Computed values

| compound | space group | system | experimental value | method | average volume per atom [A^3/atom] |
|---|---|---|---|---|---|
| rhombohedral Ge$_7$S$_3$Se$_4$ | R3m | R3m-type order, 29% pairs of dissimilar atoms | - | GGA-PBEsol | 21 |
| tetragonal CdHgTe$_2$ | P-4m2 | under biaxial strain of -1% in the (100) plane | - | Stillinger-Weber (force field) | 33 |
| KLaTi2O6 | Amm2 | at 8 GPa | - | LDA | 11 |
| tetragonal Ba$_2$SnTiO$_6$ | P4/mmm | - | - | CHGNet 0.3.0+D3(BJ) (machine-learned potential) | 14 |
| B2 RhAl | Pm-3m | - | - | GGA-PBEsol | 13 |
| monoclinic TaVO$_5$ | Pm | - | TaVO5 (Pnma): volume = 16.19 Å³/atom (diffraction) | GGA-PBEsol | 12 |
| LiNbO2 | P63/mmc | -1% biaxial strain in the (0001) plane | unstrained LiNbO2 (P63/mmc): volume = 9.66 Å³/atom (diffraction) | GGA-PBE | 10 |
| monoclinic ZrPtSe$_4$ | P2$_1$/m | - | - | LDA | 22 |
| GeSi2 | C2/m | -1.5% biaxial strain in the (001) plane | - | PW91 | 21 |
| monoclinic VPt$_2$S$_6$ | C2/m | - | - | PBE+D3(BJ) | 17 |
| rhombohedral Ge$_9$Sn | R3m | - | - | GGA-PBEsol | 24 |
| monoclinic SnGe$_5$ | C2/m | under biaxial strain of +0.5% in the (001) plane | - | LDA | 24 |